trevorite (NiFe2O4) by r2SCAN+U => largest atom-resolved magnetic moment 4.00 μB, saturation magnetisation μ_0M_s 1.24 T, energy advantage of parallel spin alignment over the best alternative arrangement -59 meV per magnetic atom [measured: ordered moment = 4.86 μB (inverse spinel, for Fe, tetrahedral A site, neutron diffraction), saturation magnetisation = 0.339 T (spinel, 290 K)]
Rb2PtP2 (Cmcm) by r2SCAN => theoretical Eg 0.98 eV
MnF3 (P6/m) by HSE06 => theoretical Eg 2.41 eV
Ba3Hf2O7 (I4/mmm) by HSE06+D3 => volume per atom 15.4 Å3/atom
RaOs2O6 (Fd-3m) by r2SCAN => largest atom-resolved magnetic moment 1.11 μB, saturation magnetisation μ_0M_s 0.00 T, energy advantage of parallel spin alignment over the best alternative arrangement -204 meV per magnetic atom
Be2B2O5 (Imm2) by HSE06 => theoretical min. direct gap 7.70 eV
B32O27S14 (P1) by r2SCAN+rVV10 => volume per atom 11.4 Å3/atom
Ba2BC2N2(CN) (R3m) by r2SCAN => volume per atom 19.3 Å3/atom
Tl2PdCl4 (P4/mmm) by PBE => net magnetization 0.00 μB/atom
LaPt2Be (Cmcm) by r2SCAN => density 12.15 g/cm3, E_coh per atom 5.87 eV per atom, density of states at the Fermi energy 0.441 per eV per atom
Mg5O4F2 (P-3m1) by r2SCAN+rVV10 => net magnetization 0.00 μB/atom
Sr2TaVO6 (C2/m) by PBE => volume per atom 12.6 Å3/atom
HoScO2Cl2 (P21/m) by r2SCAN+rVV10 => ΔEf -3.40 eV per atom
LiBeN (R3m) by HSE06 => theoretical Eg 3.92 eV
ScO(NH2) (Pmmn) by r2SCAN+rVV10 => volume per atom 9.8 Å3/atom
Na2ZrCl6 (Pnnm) by HSE06 => theoretical Eg 4.85 eV
Cs2TlBiF6 (Fm-3m) by HSE06 => ΔEf -2.47 eV per atom
MgRh2H5 (P4/mmm) by r2SCAN => theoretical Eg 0.00 eV
ScCu4Be (P-6m2) by r2SCAN => K0 130 GPa
Cs2SiP2 (Ibam) by PBE => density 3.44 g/cm3, energy above the convex hull of competing phases -126 meV/atom, E_coh per atom 3.10 eV per atom
SrPtCd2 (Cmcm) by r2SCAN => K0 55 GPa
Co3(BO3)2 (Pnnm) by r2SCAN+U (remark: the magnetic order is undecided) => largest atom-resolved magnetic moment 2.62 μB, saturation magnetisation μ_0M_s 0.33 T, energy advantage of parallel spin alignment over the best alternative arrangement -8 meV per magnetic atom
AuSeBr (P2_1/m) by HSE06+D3 => ΔEf -0.05 eV per atom
Cs2CuAuCl6 (I4/mmm) by HSE06 => ΔEf -1.21 eV per atom
La2NiO3F2 (Cccm) by r2SCAN => density 6.64 g/cm3, energy above the convex hull of competing phases 108 meV/atom, E_coh per atom 6.15 eV per atom
SiAs2 (P-42_1m) by r2SCAN+rVV10 => volume per atom 23.4 Å3/atom [measured: SiAs2 (Pa-3): volume = 18.21 Å³/atom (diffraction)]
Ag2BaSiS4 (I-42m) by r2SCAN+rVV10 => volume per atom 22.6 Å3/atom
D1a WNi4 by PBE => ΔEf -0.11 eV per atom
Tl3HgTeO5 (P-1) by DD-r2SCANH with spin-orbit coupling => theoretical Eg 2.15 eV
LiCrS (F-43m) by HSE06 => theoretical min. direct gap 1.25 eV, density 3.08 g/cm3
CaCuGe (P63/mmc) by r2SCAN => ΔEf -0.49 eV per atom
KIr4B4 (I4/m) by r2SCAN => density 12.24 g/cm3, energy above the convex hull of competing phases 86 meV/atom, E_coh per atom 6.23 eV per atom, density of states at the Fermi energy 0.18 per eV per atom